Simulation summary

compound & symmetry & system & method & result & expt. \\
\hline
Ge1 Ir3 La1 Si1 & P$\bar{6}$m2, hexagonal & - & PBE & volume 17.6 Å³/atom & - \\
Bi1 Nb1 O6 Sr2 & I4/m, tetragonal & at 5 GPa & LDA & hole mass (harmonic mean over directions) 0.422 m_e & - \\
rhombohedral bismuth selenide & - & - & PET-OMat-S+D3(BJ) (machine-learned potential) & lowest optical phonon at the zone centre (negative if imaginary) 41.48 cm⁻¹ & - \\
Ge1 In2 Na2 S6 & Cc, monoclinic & -1.6% uniaxial deformation along [001] & HSE06@PBE & calculated smallest direct gap 3.315 eV & unstrained Ge1 In2 Na2 S6 (Cc): band gap = 3.17 eV (powder, 298 K, UV-vis diffuse reflectance) \\